Compound & Space group & System & Functional & Remark & Result & observed \\
\hline
CoSb6Te2 & P-62m, no. 189 & - & r²SCAN & - & ΔHf 0.3 eV atom⁻¹ & - \\
tantalum disilicide & I4/mmm, no. 139 & - & r²SCAN & - & volume 15 Å³ per atom & TaSi2 (P6422): volume = 14.47 Å³/atom (diffraction) \\
PtNiGe & Pm & +1% uniaxial strain along [001] & GGA-PBEsol & - & calculated E_gap 0.0 eV & - \\
NbMoS4 & P-3m1 & -1.6% biaxial strain in the (0001) plane & DFT-LDA & doubtful: the average over energy may be far from the value at the Fermi level itself, and can even change the other way & DOS within ~0.4 eV of EF 0.351 states/eV per atom & - \\
Ba10InAl10Bi & Pmm2 & +1.6% biaxial strain in the (001) plane & r2SCAN+SOC & - & DOS within ~0.4 eV of EF 0.455 states/eV per atom & - \\
Mg2TiGeO6 & R3, no. 146 & pressure: 5 GPa & GGA-PBEsol & - & mh* (harmonic average over directions) 1.531 mₑ & - \\
rhombohedral elemental antimony & R-3m, no. 166 & uniaxial strain ε = +1.5% along [11-20] & PET-MAD-S 1.6 (machine-learned potential) & - & lowest ω_opt(Γ) (< 0 if imaginary) 115.0 cm⁻¹ & - \\
rock-salt zirconium(III) nitride & - & -1.2% equibiaxial strain in (001) & r²SCAN & - & volumetric mass density 7.377 g cm⁻³; mean nearest-neighbour distance 2.266 angstrom; minimum first-shell distance around N 2.266 angstrom; longest center-to-vertex distance in the N coordination polyhedron 2.306 angstrom; lattice strain Δd/d0 of the (001) planes 0.532 % & unstrained ZrN (cubic, Fm-3m): density = 7.09 g/cm³ (298 K) \\
AlBN2 & P-3m1, no. 164 & pressure: 3 GPa & revPBE+D3(BJ) & - & calculated E_gap 1.3 eV & - \\
Hf4C3N & Cmmm & +1.5% uniaxial strain along [100] & GGA-PBEsol & - & volume 12 Å³ per atom & - \\
O3-NaCoO2 & R-3m & - & GW (G0W0 from PBE) & - & calculated E_gap 1.9 eV & - \\
Cs2LiMn3F12 & R-3m, no. 166 & - & PBE+U & - & ΔHf -3.0 eV atom⁻¹ & - \\
B2 MnPd & Pm-3m, no. 221 & - & GGA-PBEsol & not the ground state & net magnetization 2.2 Bohr magnetons per atom & - \\
Mo2Co & Fm-3m, no. 225 & pressure: 4.5 GPa & GGA-PBEsol & - & unit cell dimension a 5.628 angstrom; volumetric mass density 9.348 g cm⁻³; mean nearest-neighbour distance 2.437 angstrom; minimum first-shell distance around Co 2.437 angstrom; longest center-to-vertex distance in the Co coordination polyhedron 2.437 angstrom; volume change -1.886 % & - \\
carbon & Fd-3m, no. 227 & - & GW (G0W0 from PBE) & - & calculated minimum direct band gap 7.364 eV & smallest direct gap = 7.02 eV (diamond, single crystal, 295 K, reflectance) \\
titanium orthosilicate & I41md, no. 109 & - & MACE-MPA-0 (machine-learned potential) & - & G_Hill 140.8 GPa; modulus of elasticity (Hill average) 354.4 GPa; second-order elastic constant C11 466.0 GPa; second-order elastic constant C12 33.47 GPa; second-order elastic constant C13 173.9 GPa; second-order elastic constant C33 565.5 GPa & - \\
Cd3ZnTe4 & P-43m, no. 215 & - & DFT-LDA & - & B0 49 GPa & - \\
Zr2Ti2CN3 & R-3m, no. 166 & -0.75% equibiaxial strain in (0001) & r²SCAN & - & DOS within ~0.2 eV of EF 0.322 states/eV per atom; strain energy per atom 2.082 meV atom⁻¹; mean in-plane stress σ∥ (positive = tensile) -3.861 GPa & - \\
Ti2CoCu & P4/mmm, no. 123 & - & PET-OMat-S (machine-learned potential) & - & ΔHf -0.2 eV atom⁻¹ & - \\
IrRhCo2 & P2/m, no. 10 & - & DFT-LDA & - & DOS within ~0.2 eV of EF 1.638 states/eV per atom; electron spin polarization in an energy window around EF -37.63 %; maximum local spin moment 1.687 μB & - \\
TiSO5 & Pnma, no. 62 & uniaxial strain ε = +2% along [010] & GGA-PBEsol & - & longest center-to-vertex distance in the O coordination polyhedron 1.792 angstrom; strain averaged over the two transverse directions -0.502 % & - \\
MoMnB2 & I41md, no. 109 & - & MACE-MPA-0 (machine-learned potential) & - & B0 240 GPa & - \\
tetrachlorostannane & P2/c, no. 13 & - & PBE+D3(BJ) & doubtful & mh* (harmonic average over directions) 1.931 mₑ & - \\
germanium(II) selenide & P63mc, no. 186 & pressure: 2 GPa & GGA-PBE & - & effective mass of electrons 1.24 mₑ & - \\